Computed values

| formula | space group | system | method | result | measured |
|---|---|---|---|---|---|
| BN2Sc | P4/mmm | - | DFT-PBEsol | density 3.816 g cm⁻³; average nearest-neighbour interatomic distance 2.088 angstrom; a-axis length 2.953 angstrom; c 4.182 angstrom; mean bond length between the B site and its 6 nearest neighbours 2.089 angstrom | - |
| MoCrBi4 | C2 | +3% uniaxial strain along [001] | DFT-PBEsol | maximum first-shell bond length around molybdenum 2.842 angstrom; mean lateral strain ε_lat -0.856 % | - |
| C2GePb3 | P6_3mc | - | DFT-PBE | mean atomic volume 24 Å³/atom | - |
| Ba2NbO6Ti | P4/mmm | (110) in-plane biaxial strain of +2%, no out-of-plane cell relaxation | DFT-PBEsol | average nearest-neighbour interatomic distance 2.200 angstrom; shortest Ti–X distance (X in the first shell) 2.039 angstrom; maximum first-shell bond length around titanium 2.070 angstrom | - |
| Ba3Mn5O14Sr2 | P-3m1 | - | PBE+U | mean atomic volume 14 Å³/atom | - |
| BInN2 | Cm | - | DFT-PBE | hole effective mass (harmonic mean over directions) 0.351 m_0 | - |
| GePt2Si | P2_1 | - | PET-OMat-S (machine-learned potential) | lowest zone-centre optic mode frequency (negative when imaginary) 38.74 cm⁻¹ | - |
| Co5Y | P6/mmm | (0001) in-plane biaxial strain of -0.5% | SevenNet-l3i5 (machine-learned potential) | mean atomic volume 14 Å³/atom | unstrained Co5Y (P6/mmm): volume 14.06 Å³/atom (diffraction) |
| Cl2N2NbSc | P-6m2 | - | rSCAN | mean density of states in a window of roughly ±0.2 eV centred on EF 0.768 states/eV per atom | - |
| CHfN2Ti2 | C2/m | - | DFT-PBEsol | mean atomic volume 10 Å³/atom | - |
| C | R-3 | - | DFT-r2SCAN | lowest zone-centre optic mode frequency (negative when imaginary) 730.4 cm⁻¹; average electronic part of the relative permittivity 7.101; n_avg (long-wavelength limit, mean over directions) 2.665; birefringence Δn (ne − no) -0.055 | C (diamond, Fd-3m): electronic permittivity 5.66 (square of optical refractive index), refractive index 2.42 (at 514.5 nm); C (graphite, P63/mmc): size of the birefringence 0.5 (single crystal) |
| L1₁-ordered CuPt | - | - | LAK | mean density of states in a window of roughly ±0.2 eV centred on EF 0.358 states/eV per atom; ⟨vF⟩ 8.543 10⁵ m/s | - |
| CSnZr2 MAX phase | - | (0001) in-plane biaxial strain of -1.5% | DFT-r2SCAN | (0001) out-of-plane strain 1.192 % | - |
| CdI2-type HfS2 | - | - | r²SCAN+D3(BJ) | lowest zone-centre optic mode frequency (negative when imaginary) 159.4 cm⁻¹ | - |
| Sn7Si3 | R3m | - | GFN1-xTB (tight binding) | mean atomic volume 30 Å³/atom | - |
| BAl7P8 | R3m | - | DFT-PBEsol | computed lowest direct bandgap 0.996 eV | - |